DFT results

## AuCuV$_2$ [P4/mmm]
GGA-PBEsol results
elastic constant C13: 143.1 GPa
elastic constant C33: 289.8 GPa
elastic constant C44: 123.3 GPa
Drude plasma energy (mean over directions): 5.245 eV
Drude plasma energy (in the basal plane): 5.729 eV
Drude plasma energy (along c): 4.111 eV

## AlAsCdSe [R3m]
GGA-PBEsol results
volume: 25 Å³ per atom

## Hg3CdSe4 [R3m]
r²SCAN results
lowest optical phonon at the zone centre (negative if imaginary): 18.32 cm⁻¹

## CMoTi$_2$ [C2/m], at the lattice parameters of Ti$_2$NbC
HISS results
density of states within about 0.2 eV of the Fermi level: 0.785 states/eV per atom
mean Fermi velocity: 3.349 10⁵ m/s

## Au$_2$CaMg [P4/mmm]
HSE03 results
density of states within about 0.4 eV of the Fermi level: 0.349 states/eV per atom

## AuO$_2$Sc [P6$_3$/mmc]
GGA-PBEsol results
remark: without LO-TO splitting
top optical phonon: 692 cm⁻¹

## C49 hafnium disilicide, under 16 GPa
r2SCAN+SOC results
volume: 15 Å³ per atom
measured: HfSi2 (Cmcm) at ambient pressure: volume 16.23 Å³/atom (diffraction)

## ClScSe [Pmmn]
r2SCAN+rVV10+SOC results
volume: 25 Å³ per atom

## scheelite-type LuVO4 [I41/a]
HSE03 results
computed smallest direct gap: 3.843 eV
measured: LuVO4 (I41/amd): optical gap 3.76 eV (at an unstated temperature, by optical absorption, on a single crystal)

## FeMn$_5$ [Cmmm]
r²SCAN results
remark: doubtful
energy of formation: 0.1 eV per atom

## AlCr$_3$ [Fm$\bar{3}$m]
GGA-PBEsol results
remark: doubtful
volume: 12 Å³ per atom

## Ga$_2$S$_2$Te [Cc]
PET-MAD-S 1.6 (machine-learned potential) results
lowest optical phonon at the zone centre (negative if imaginary): 55.90 cm⁻¹

## ordered Hf$_{0.5}$Zr$_{0.5}$S$_2$ [P$\bar{3}$m1], m/n superlattice, m = 1, n = 1
rev-vdW-DF2 results
mean lattice thermal conductivity at 300 K: 10.46 W/(m K)
lattice thermal conductivity across the c axis at 300 K: 14.86 W/(m K)
mean lattice thermal conductivity at 300 K with a single isotope of each element: 10.60 W/(m K)

## CdO$_3$Sr$_2$ [Immm]
GGA-PBEsol results
elastic Debye temperature: 371.4 K

## yttrium fluoroselenide [C2/m]
r²SCAN results
computed band gap: 2.1 eV

## Co$_2$ReTi$_3$ [P4/mmm]
GGA-PBEsol results
volume: 13 Å³ per atom